DFT results

GGA-PBE gives BaCaTa2O6 (space group I-42m) (on the lattice of SrCaTa2O6) a ⟨d_NN⟩ of 2.155 Å and a Ba-site bond length averaged over the 12 nearest neighbours of 2.855 Å.
GGA-PBE predicts that ordered Zr0.2Ti0.8N (space group #166) (+0.8% isotropic strain within the (10-10) plane) has a strain along the (10-10) plane normal of -0.518 %.
PET-OMAD-S (machine-learned potential) gives Cd3 S5 Se1 Zn3 (space group #8) (biaxially strained by +1% in the (001) plane, cell otherwise fixed) an E_strain of 2.040 meV/atom and a mean in-plane normal stress in the tension-positive convention of 1.417 GPa.
r2SCAN+rVV10 predicts that C15 ZrV2 (space group Fd-3m) has a V/N of 16.3 A^3/atom. When it is measured, the volume is 17.09 Å³/atom (diffraction).
PET-OMAD-S (machine-learned potential) predicts that silver orthoborate (space group #167) (+0.75% isotropic strain within the (0001) plane) (remark: doubtful: it relaxed to a cell whose proportions differ from the given one's by over 8%) has an E_strain of 0.387 meV/atom and a mean in-plane normal stress in the tension-positive convention of 0.706 GPa.
LDA gives La1 Lu1 Te6 (space group #38) (ε_[100] = +2.4%, uniaxial) an electronic density of states near the Fermi level (within about 0.2 eV) of 0.268 states/eV per atom.
PBE0 gives ordered Ge0.75Si0.25 (space group #156) (+1.2% isotropic strain within the (0001) plane) a theoretical direct band gap of 1.105 eV.
PET-MAD-S 1.6 (machine-learned potential) gives As1 Cu1 Zn1 (space group #216) (biaxially strained by +2% in the (001) plane, cell otherwise fixed) an E_strain of 7.095 meV/atom and a mean in-plane normal stress in the tension-positive convention of 3.277 GPa.
r²SCAN gives O9 Pb3 Ti2 Zr1 (space group #123) a conduction-band effective mass of 0.78 m0.
SevenNet-l3i5 (machine-learned potential) gives Hf1 N2 Nb1 (space group #187) a C44 of 116.4 GPa, a Hill-averaged Poisson ratio of 0.276, a longitudinal wave velocity of the polycrystalline aggregate of 6.230 km s⁻¹, an aggregate shear-wave velocity V_S of 3.463 km s⁻¹ and a θ_D^el of 510.1 K.
GGA-PBEsol gives Co3 Fe3 Ni5 Pt1 (space group #6) (ε_[001] = +2.4%, uniaxial) a longest Co–X distance (X = first-shell neighbor) of 2.709 Å and a ⟨ε_⊥⟩ of -0.772 %.
CHGNet 0.3.0 (machine-learned potential) predicts that Fe1 Ni1 O2 (space group #12) (ε = -2.25% along [010], all other strain components zero) (remark: doubtful: it relaxed to a cell whose proportions differ from the given one's by over 8%) has an E_strain of 2.461 meV/atom and a uniaxial tensile stress (negative in compression) of -3.542 GPa.
PET-OMAD-S (machine-learned potential) predicts that Nb1 Ta2 W3 (space group #65) has a V/N of 16.5 A^3/atom.
SevenNet-l3i5+D3(BJ) (machine-learned potential) predicts that Ni2In-type rubidium sulfide has an energy difference ΔE with respect to the Fm-3m phase of 52.30 meV/atom.
PET-MAD-S 1.6 (machine-learned potential) gives H1 Hg2 P1 (space group #160) a V/N of 20.5 A^3/atom.
LDA gives Mn1 Ni3 (space group #221) an electronic density of states near the Fermi level (within about 0.2 eV) of 1.226 states/eV per atom, a mean Fermi speed of 2.218 10⁵ m/s, a spin polarization around the Fermi energy of 20.52 % and a maximum local spin moment of 2.723 Bohr magnetons. Measurements on it find an ordered moment of 3.18 μB (for Mn, ordered alloy, average Mn moment).
LDA gives C2 Fe1 N2 Te2 (space group #12) an incompressibility of 35 GPa.
GFN1-xTB (tight binding) gives NbWS4 (space group P-6m2) (+0.5% biaxial strain in the (0001) plane) (remark: without LO-TO splitting) an ω_max(Γ) of 431 cm⁻¹.
GGA-PBE predicts that ordered Ga0.5Al0.5P (space group #115) has a lattice parameter a of 3.895 Å, a cell parameter along the c axis of 5.500 Å, a ρ of 3.157 g/cm^3, a ⟨d_NN⟩ of 2.382 Å, a minimum first-shell distance around P of 2.380 Å and a longest P–X distance (X = first-shell neighbor) of 2.388 Å.
LDA gives Al1 La2 O6 Sc1 (space group #123) (P = 4.5 GPa) a relative change in volume ΔV/V_0 of -2.119 %.
SevenNet-0 (machine-learned potential) gives Ag6 Au1 Pd1 (space group #123) a lowest optical phonon frequency at Γ (imaginary shown as negative) of 56.66 cm⁻¹.
LDA predicts that niobium phosphide (space group #194) has an electronic density of states near the Fermi level (within about 0.2 eV) of 0.411 states/eV per atom and a mean Fermi speed of 3.567 10⁵ m/s.
GGA-PBEsol predicts that K1 O6 Ru2 Sc1 (space group #38) has a theoretical band gap E_g of 0.00 eV.
r²SCAN gives ordered WSe0.5Te1.5 (space group #156) (remark: doubtful: it includes the strain energy of another functional's geometry) a formation energy per atom of -0.17 eV atom⁻¹.